crystal, space group, case, theory, remark, volume [Å³ per atom], experimental value
monoclinic Mn3HgS2Te2, #8, -, PET-OMat-S (machine-learned potential), doubtful, 27.8, -
rhombohedral ordered Hg0.6Zn0.4Se, #160, -, Stillinger-Weber (force field), -, 25.8, -
Y2TiRh3, P4/mmm, -, DFT (LDA), -, 17.2, -
rock-salt ZrN, Fm-3m, -3% uniaxial strain along [111], vdW-DF3-opt1, -, 11.8, unstrained ZrN (Fm-3m): volume 11.99 Å³/atom (diffraction)
cubic RhPt3, #221, -, PET-OMat-S (machine-learned potential), -, 15.2, -
ZnHg3Te4, Amm2, -, PET-MAD-S 1.6 (machine-learned potential), -, 33.6, -
tetragonal Au4Pt, #87, ε_biax = +1.5% in the (100) plane, PET-OMAD-S (machine-learned potential), -, 16.6, -
Cs4PI, R-3m, -, DFT (r2SCAN), -, 57.0, -
monoclinic In2SSe2, #8, -, PET-OMAD-S (machine-learned potential), -, 27.6, -
GaAl3N2As2, Cmm2, -, DFT-PBEsol, -, 15.8, -
monoclinic Pt5Ta, #12, ε_biax = -3% in the (001) plane, DFT (r2SCAN), -, 15.2, -
orthorhombic Nb2HfC2, #71, -, hybrid DFT (HSE06), -, 13.8, -
tetragonal W5AlTa4, #123, -, r2SCAN+SOC, -, 16.5, -
hexagonal GaBr2I, #194, -, DFT (r2SCAN), -, 40.9, -
hexagonal In5Sr, #191, -, optB86b-vdW, -, 27.5, -
tetragonal VCu2S4, #111, ε_biax = +2.4% in the (001) plane, rVV10, -, 21.6, -
tetragonal CuPdLa2, #123, -, r2SCAN+SOC, -, 24.5, -
monoclinic VTaTiC2, #5, -, DFT (r2SCAN), -, 12.0, -
tetragonal HgRh2Nb, #139, -, BEEF-vdW, -, 16.6, -
orthorhombic Si4C3Ge, #25, ε_biax = -1% in the (001) plane, MS-B86bl, -, 12.2, -
orthorhombic AlYSc4N6, #38, -, DFT (r2SCAN), -, 11.6, -
MgTi2O4, Fd-3m, +3% biaxial strain in the (110) plane, DFT (r2SCAN), -, 11.1, -
hexagonal ordered CsAgSe0.5Te0.5, #187, -, DFT-PBEsol, -, 33.6, -
orthorhombic Al3CuNiPt, #38, -, DFT-PBEsol, -, 13.3, -
TlPO4, Cmcm, -, DFT (r2SCAN), -, 13.1, volume 12.73 Å³/atom (diffraction)
rhombohedral AuPtLa2, #160, -, MS-PBEl, -, 28.5, -
La3In2, Immm, -1.2% biaxial strain in the (010) plane, PET-OMAD-S (machine-learned potential), -, 29.8, -
triclinic ordered AlTe0.25Se0.75At, #1, -, HSE06+D3(BJ), -, 31.9, -
tetragonal AuPt5, #123, -, optB88-vdW, -, 16.1, -
hexagonal W2N, #194, -, DFT (LDA), -, 11.7, -
AlIn3N4, P-43m, -, N12, -, 13.9, -
orthorhombic ordered ZrNb0.5Ta0.5N2, #25, -, AM05, -, 11.1, -